First-principles data

Q: What does PBEsol give for Si3Ge3N8 in Pm?
A: The ρ_calc is 4.313 g/cc, the average distance from each atom to its closest neighbor is 1.762 Å, the unit-cell parameter a is 7.815 Å, the length of lattice vector b is 2.994 Å, the unit-cell edge length c is 7.846 Å and the conventional-cell β is 119.7 °.

Task: estimate the r2SCAN result for the As(Te) defect (next to 2 Mo and 1 Re) in MoReS2Te2 in #44 (25% As substitution).
Answer: D(E) averaged from about 0.4 eV below to about 0.4 eV above EF 0.288 states/eV per atom

Q: What does TPSS give for PdAu2Cu3Sn6 in #146?
A: The D(E) averaged from about 0.4 eV below to about 0.4 eV above EF is 0.339 states/eV per atom.

Task: estimate the PBE result for Cl substituting for Se (site 2 of 3) in Hf2TaSe6 in P-3m1 (1 in 24).
Answer: D(E) averaged from about 0.4 eV below to about 0.4 eV above EF 0.247 states/eV per atom

Q: What does MACE-MPA-0+D3(BJ) (machine-learned potential) give for Ni substituting for Cu in CuInS2 in P63/mmc (1 in 8)?
A: The energy of substitution is 0.65 eV.

Task: estimate the PBE result for W2MoN3 in #8.
Answer: enthalpy of formation -0.16 eV atom⁻¹

Q: What does PBEsol give for the (001) surface of TaW2 in Fmmm (6.8 Å film)?
A: The D(E) averaged from about 0.2 eV below to about 0.2 eV above EF is 0.924 states/eV per atom.

Q: What does r²SCAN+D3(BJ) give for a 2D sheet of HfZrS4 in #12 (2-layer)?
A: The average distance from each atom to its closest neighbor is 2.543 Å, the out-of-plane distance between the outermost atoms is 8.771 Å and the average interlayer spacing is 5.875 Å.

Q: What does r2SCAN give for a (110) slab of RuIrSi2 (roughly 15 Å in thickness, outermost Ru sites occupied by Ni)?
A: The D(E) averaged from about 0.2 eV below to about 0.2 eV above EF is 0.488 states/eV per atom.

Task: estimate the PBEsol result for In2SiGeO7 in #8 (remark: doubtful).
Answer: directional harmonic mean hole mass ⟨1/mh*⟩⁻¹ 1.676 m_0

Q: What does PBE+D3(BJ) give for the Pb(Ga) defect in InGaSe2 in #187 (site fraction 1/8)?
A: The unit-cell parameter a is 3.950 Å, the unit-cell edge length c is 16.26 Å, the average of the 4 shortest interatomic distances from the doping site is 2.786 Å and the relative change in volume per atom is 2.761 %.

Task: estimate the r²SCAN+rVV10 result for the Au2Ag (0001) surface in #164 (film 14.1 angstroms in thickness).
Answer: D(E) averaged from about 0.2 eV below to about 0.2 eV above EF 0.261 states/eV per atom

Task: estimate the LDA result for the Ag (111) surface in #225 (film 12.0 angstroms in thickness) (remark: doubtful: it includes the strain energy of another functional's geometry).
Answer: surface energy 1.17 J/m^2
In experiments on Ag (Fm-3m), the mean surface energy is 1.14 J/m² (crystal-vapour).

Task: estimate the SevenNet-0 (machine-learned potential) result for the HfZr5Au2Ag (100) surface in #42 (film 4.6 angstroms in thickness).
Answer: surface energy 1.37 J/m^2

Task: estimate the r2SCAN result for the CrAu3 (111) surface in #221 (film 7.0 angstroms in thickness).
Answer: electron work function 4.84 eV

Task: estimate the PBE result for the H(i)^{0} defect in Tl3ClBr2 in #187 (biaxially strained by -2.4% in the (0001) plane (ordered-cell indices), supercell of 24 atoms, chemical potentials of the pure elements).
Answer: ΔEf 1.98 eV

Q: What does HSE06 give for the MgCd2ZnS4 (11-20) surface in #156 (film 10.0 angstroms in thickness)?
A: The electron affinity is 3.49 eV.

Task: estimate the PBE+D3(BJ) result for a neutral Ta interstitial in TaMoS3Te in P3m1 (24-atom cell) (remark: doubtful: the result may have an error that comes from the set-up or the analysis).
Answer: largest displacement of a host atom 3.065 Å

Q: What does r2SCAN give for the (001) surface of Li9Bi2Sb in Immm (21.0 Å film)?
A: The valence band maximum below the vacuum level is 4.05 eV.

Q: What does PW91 give for the S(Se)^{0} defect in CuGaSSe in #9 (biaxially strained by +0.75% in the (001) plane (tetragonal {001}), cell of 32 atoms)?
A: The computed widest DOS gap near the Fermi level EF is 0.483 eV and the computed gap between the highest occupied and lowest unoccupied levels is 0.483 eV.
Measurements on undoped CuGaSSe (I-42d) find a band gap of 2.08 eV (experimental value quoted from Samanta).

Task: estimate the PBEsol result for the Ni3Sn2Sb2 (001) surface in #12 (film 5.1 angstroms in thickness).
Answer: electron work function 4.34 eV

Task: estimate the r²SCAN+D3(BJ) result for hexagonal InN (remark: doubtful: it includes the strain energy of another functional's geometry).
Answer: enthalpy of formation -0.13 eV atom⁻¹
As measured, InN (P63mc) has a formation enthalpy of -4.8 kcal/mol (298 K).

Q: What does PBEsol+D3 give for a neutral Sb vacancy (next to 2 Al and 2 Ga) in Ga2AlSb3 in Cm (30-atom cell, from the pure elements) (remark: doubtful: it includes the strain energy of another functional's geometry)?
A: The ΔEf is 3.12 eV.

Task: estimate the PBE+D3(BJ) result for hexagonal GeO2.
Answer: enthalpy of formation -1.59 eV atom⁻¹
Experiment gives GeO2 (P3221) a formation enthalpy of -131.7 kcal/mol, or -1.904 eV/atom (quartz type).